Task: estimate the r2SCAN result for CuCd<sub>2</sub>GaSe<sub>4</sub> (Fmm2, #42).
Answer: volume 25.2 Å³ per atom

Task: estimate the r2SCAN+SOC result for Pt<sub>2</sub>GaSi (P2<sub>1</sub>/m, #11).
Answer: volume 15.4 Å³ per atom

Q: What does PBEsol give for Ti<sub>4</sub>RuFe<sub>3</sub> (P4/mmm, #123)?
A: The volume is 12.9 Å³ per atom.

Q: What does r2SCAN+D3(BJ) give for MgSn<sub>3</sub>O<sub>4</sub> (C2/m, #12)?
A: The volume is 17.2 Å³ per atom.

Task: estimate the PET-MAD-S 1.6 (machine-learned potential) result for Ag<sub>2</sub>Zn<sub>4</sub>AlGaSe<sub>8</sub> (Amm2, #38).
Answer: volume 23.7 Å³ per atom

Task: estimate the PBEsol result for Tl<sub>2</sub>InWO<sub>3</sub>F<sub>3</sub> (R3, #146).
Answer: volume 18.5 Å³ per atom

Q: What does r2SCAN give for Ga<sub>3</sub>AlP<sub>3</sub>As (Pm, #6)?
A: The volume is 20.9 Å³ per atom.

Q: What does PBEsol give for SrCa<sub>3</sub>Pd<sub>2</sub>Ni<sub>2</sub>As<sub>8</sub> (Cm, #8)?
A: The volume is 19.7 Å³ per atom.

Task: estimate the AM05 result for MgAuZn<sub>2</sub> (I-4m2, #119).
Answer: volume 15.6 Å³ per atom

Q: What does PBEsol give for HfVTa<sub>2</sub>Ge<sub>2</sub> (I4mm, #107)?
A: The volume is 16.9 Å³ per atom.

Task: estimate the PBEsol result for PbSi<sub>4</sub>Ge<sub>4</sub>C (P1, #1).
Answer: volume 20.2 Å³ per atom

Task: estimate the PET-MAD-S 1.6 (machine-learned potential) result for Hf2TaAu (P4/mmm) (remark: doubtful: it relaxed to a cell whose proportions differ from the given one's by over 8%).
Answer: volume 19.5 Å³ per atom

Task: estimate the PBEsol result for ScAu2Zn2Ga (P-3m1).
Answer: volume 16.6 Å³ per atom

Q: What does r2SCAN give for Mg4SnS3Te2 (Cm)?
A: The volume is 22.3 Å³ per atom.

Q: What does AFQMC give for zinc-blende AlP (F-43m)?
A: The volume is 20.5 Å³ per atom.

Task: estimate the r2SCAN result for ScIn2AlGaN5 (Cm).
Answer: volume 13.3 Å³ per atom

Q: What does r2SCAN give for V6IrRh3 (Amm2)?
A: The volume is 13.6 Å³ per atom.

Task: estimate the r2SCAN result for Sc<sub>2</sub>Te<sub>3</sub> (R-3c, #167).
Answer: volume 30.5 Å³ per atom
Measurements on Sc2Te3 (Fddd) find a volume of 29.41 Å³/atom (298 K, diffraction).

Q: What does PBEsol give for InGaAsSb (P222<sub>1</sub>, #17)?
A: The volume is 28.4 Å³ per atom.

Q: What does r2SCAN give for Ba<sub>6</sub>Au<sub>3</sub>SbAs<sub>2</sub> (Immm, #71)?
A: The volume is 32.9 Å³ per atom.

Task: estimate the MACE-MPA-0 (machine-learned potential) result for Mg<sub>2</sub>Sc<sub>6</sub>O (Fm-3m, #225).
Answer: volume 21.1 Å³ per atom

Q: What does rVV10 give for HfZrSn<sub>2</sub>Se<sub>8</sub> (P-1, #2) (remark: doubtful: it relaxed to a cell whose proportions differ from the given one's by over 8%)?
A: The volume is 27.1 Å³ per atom.

Task: estimate the r2SCAN result for Ca<sub>2</sub>Au<sub>2</sub>Mg<sub>3</sub>ZnGa<sub>2</sub> (C2, #5).
Answer: volume 20.8 Å³ per atom

Q: What does r2SCAN give for Cs<sub>2</sub>NaFeCl<sub>6</sub> double perovskite?
A: The volume is 27.8 Å³ per atom.
Measurements on it find a volume of 27.64 Å³/atom (300 K, diffraction).